Computed values

## TbRhSi3 [No. 107]
PBE results
volume per atom: 17.1 Å³/atom

## Bi2FeScO6 [No. 123]
SevenNet-0 (machine-learned potential) results
volume per atom: 12.9 Å³/atom

## ThCr2Si2-type BaPd2As2, +3.6% (001) biaxial strain
PET-MAD-S 1.6 (machine-learned potential) results
volume per atom: 21.9 Å³/atom

## Zn5Se2Te3 [R3m], +2% biaxial strain in the (10-10) plane
PBE results
volume per atom: 27.8 Å³/atom

## ordered Ba0.5Ca0.5SnO3 [No. 38]
PBEsol results
volume per atom: 13.6 Å³/atom

## 1T-HfSe2 [P-3m1]
PBE+D3(BJ) results
volume per atom: 24.2 Å³/atom

## SrB6 [No. 221]
PBEsol results
volume per atom: 10.4 Å³/atom

## Ru4Mn [No. 166], 4.5 GPa
PBE results
volume per atom: 13.2 Å³/atom

## Dy9Fe2P4 [No. 127]
PBE results
volume per atom: 22.0 Å³/atom

## TiSiC2 [No. 6], Pm atomic arrangement with 67% mixed pairs
PBEsol results
volume per atom: 11.6 Å³/atom

## D022 TiAl3 [I4/mmm]
PBEsol results
volume per atom: 15.5 Å³/atom

## ordered Na0.5Li0.5NbO3 [No. 146], +1.6% (11-20) biaxial strain
PET-OMAD-S+D3(BJ) (machine-learned potential) results
volume per atom: 11.3 Å³/atom

## CsCl-type NiMn
PBEsol results
volume per atom: 11.8 Å³/atom
lab value: volume 13.23 Å³/atom (diffraction)

## one-dimensional long-period superstructure PdCu3 [No. 123], 4.5 GPa
r2SCAN results
volume per atom: 12.1 Å³/atom
lab value: PdCu3 (P4mm) at ambient pressure: volume 12.61 Å³/atom (diffraction)

## Ga3PAsSb [P3m1], +0.75% biaxial strain in the (0001) plane
PBEsol results
volume per atom: 24.0 Å³/atom

## GeTaCSn [No. 156], 3 GPa
PBEsol results
volume per atom: 17.9 Å³/atom